| compound | space group | system | theory | remark | result | observed |
|---|---|---|---|---|---|---|
| Hf2ZrSe6 | P-3m1 | - | HSE06@PBE | - | theoretical band gap 0.96 eV | - |
| ZrNbN2 | P-6m2 | uniaxial strain ε = +3% along [11-20] | PET-OMat-S (machine-learned potential) | - | average volume per atom 11.6 Å3/atom | - |
| Cd2HgSTe2 | P3m1 | - | PBEsol | - | GH 14.21 GPa; VRH-averaged elastic modulus E 38.65 GPa; elastic stiffness coefficient c11 68.75 GPa; elastic stiffness coefficient c12 36.27 GPa; elastic stiffness coefficient c13 32.11 GPa; elastic stiffness coefficient c33 75.78 GPa | - |
| K2LaV2O7 | P2_1/m | - | PBE+U | - | lattice constant a 5.523 angstrom; lattice constant b 5.515 angstrom; cell length c 11.01 angstrom; conventional-cell β 104.5 deg | - |
| HfPtS4 | P3m1 | - | r2SCAN+rVV10 | - | formation enthalpy -1.19 eV per atom | - |
| Ga2TeSe | - | freestanding sheet, +4.5% uniaxial strain along the shortest lattice vector | PBE | - | lowest ω_opt(Γ) (< 0 if imaginary) 46.78 cm⁻¹ | - |
| Ba2SrTi3O9 | P3m1 | +1.5% (001) biaxial strain | PBE | doubtful: the cells may differ in a second way, such as a distortion that only some of them made, so their differences needn't come from the stated change | cell length c 6.942 angstrom; mass per unit volume 5.341 g/cc; average distance from each atom to its closest neighbor 2.044 angstrom; minimum first-shell distance around Sr 2.671 angstrom; maximum first-shell bond length around strontium 3.124 angstrom; out-of-plane strain ε⊥ for the (001) orientation -1.022 % | - |
| cubic CsSnBr3 | Pm-3m | - | PBEsol | - | Voigt-Reuss-Hill Poisson ratio ν_VRH 0.318; longitudinal wave velocity of the polycrystalline aggregate 2.888 km/s; polycrystalline transverse sound velocity 1.493 km/s; Debye temperature from elastic constants 147.2 K | - |
| BaAlBO3F2 | P-62c | uniaxial strain ε = +1.5% along [0001] | PBEsol | - | theoretical direct gap Eg,dir 6.365 eV | unstrained BaAlBO3F2 (P-62c): optical gap 7.52 eV (UV absorption edge) |
| neodymium orthoferrite (NdFeO3) | Pm-3m | at 5 GPa | PBEsol | not the ground state | magnetic moment 1.18 μB per atom | - |
| Al2RuFeO6 | R3 | +0.75% (0001) biaxial strain | PBEsol | doubtful | magnetic moment 0.33 μB per atom | - |
| TaNbO4 | Cmmm | at 9 GPa | SevenNet-0 (machine-learned potential) | - | average volume per atom 11.7 Å3/atom | - |